Simulation summary

Calculations on copper tin oxide (CuSnO2) (Imma, orthorhombic) with DFT (LDA) (remark: doubtful: it includes the strain energy of another functional's geometry) yield an energy of formation of -1.0 eV per atom.

With DFT-PBE, we obtain for HfTiV2Si4 (Pm) (+3% shear strain between [100] and [010]) a density of states within about 0.2 eV of the Fermi level of 0.626 states/eV per atom.

With DFT-PBE, we obtain for rock salt NaCl (Fm-3m, cubic) a static permittivity of 6. When NaCl (Fm-3m) is measured, the static permittivity is 5.9 (halite, 100 Hz to 10 MHz).

With PET-MAD-S 1.6 (machine-learned potential), we obtain for potassium silver iodide (K2AgI3) (P-3m1, trigonal) an elastic constant C44 of 10.34 GPa and a Poisson's ratio (Hill average) of 0.368.

Calculations on cubic TiCaO3 with MACE-MPA-0+D3(BJ) (machine-learned potential) yield a lowest optical phonon at the zone centre (negative if imaginary) of -113.9 cm⁻¹.

With HSE06@PBE, we obtain for cubic ZrBaO3 (under uniaxial strain of -2.4% in the [110] direction) a calculated smallest direct gap of 5.084 eV. As measured, unstrained ZrBaO3 (cubic perovskite, Pm-3m) has a smallest direct gap of 5.3 eV (Gamma-Gamma).

With PET-MAD-S 1.6 (machine-learned potential), we obtain for Al3In3N5P (P3m1, trigonal) ((0001) plane strained biaxially by -0.75%) a volume of 14 Å³ per atom.

With GLLB-SC, we obtain for ZnBeSeTe (P3m1, trigonal) ((0001) plane strained biaxially by +1.5%) a calculated band gap of 2.4 eV.

With DFT-PBEsol, we obtain for Nb2Ti3C2N3 (Imm2, orthorhombic) a density of states within about 0.2 eV of the Fermi level of 0.389 states/eV per atom.

With WC, we obtain for lanthanum chromium oxide (La2CrO6) (I-42m, tetragonal) ((001) plane strained biaxially by -1.5%) (remark: doubtful) a mean electron mass of 1.32 electron masses.

With MACE-MPA-0 (machine-learned potential), we obtain for indium lead telluride (InPb4Te5) (I4/mmm, tetragonal) a volume of 35 Å³ per atom.

With DFT-PBEsol, we obtain for barium titanium tin oxide (Ba2TiSnO6) (Amm2, orthorhombic) a calculated band gap of 2.1 eV.

With PBE+U, we obtain for TlCr5O8 (Pmna) a lattice constant a of 6.342 Å, a lattice constant b of 6.551 Å and a lattice constant c of 8.093 Å.

Calculations on Rh2O3(II)-type In2O3 (under uniaxial strain of -3.6% in the [001] direction) with DFT-PBEsol yield a mean electron mass of 0.14 electron masses. Experimentally, unstrained In2O3 (Ia-3) has an electron mass of 0.3 m_e (crystalline).

With SCAN, we obtain for CaBi2SnO6 (R-3) (remark: doubtful) a hole mass (harmonic mean over directions) of 3.836 m_e.

Calculations on mercury zinc telluride (HgZnTe2) (P3m1, trigonal) with PET-OMAD-S (machine-learned potential) yield a lowest optical phonon at the zone centre (negative if imaginary) of 24.36 cm⁻¹.

Calculations on AuCuPtSn intermetallic (F-43m, cubic) with LAK yield a density of states within about 0.2 eV of the Fermi level of 0.317 states/eV per atom and a mean Fermi velocity of 10.87 10⁵ m/s.

Calculations on cadmium lead phosphide (CdPbP2) (P-4m2, tetragonal) (at 2 GPa) with DFT-PBE yield a volume of 27 Å³ per atom.

Calculations on SnSi2O6 (C2, monoclinic) with rigid-ion Morse (force field) yield a volume of 15 Å³ per atom.

Calculations on Zn4PTe2Br (Pmm2) with DFT-PBEsol yield a volume of 26 Å³ per atom.

Calculations on iron aluminum oxide (FeAlO3) (R32, rhombohedral) (at 4 GPa) with rigid-ion Morse (force field) yield a lowest optical phonon at the zone centre (negative if imaginary) of 233.2 cm⁻¹.

Calculations on tantalum molybdenum boride (TaMo2B6) (P6/mmm, hexagonal) with PET-OMAD-S (machine-learned potential) yield a volume of 9 Å³ per atom.

With DFT-PBEsol, we obtain for SiSn (Pmma, orthorhombic) ((001) plane strained biaxially by -1.6%) a lattice constant a of 4.087 Å, a lattice constant b of 4.181 Å, a lattice constant c of 6.111 Å, a density of 4.668 g/cm³, a mean distance to the nearest neighbour of 2.490 Å and a shortest distance from Si to its first shell of neighbours of 2.407 Å.

With DFT-r2SCAN, we obtain for wolframite WNiO4 (FM spin arrangement) a volume of 11 Å³ per atom. In the lab, WNiO4 (P2/c) shows a volume of 10.65 Å³/atom (diffraction).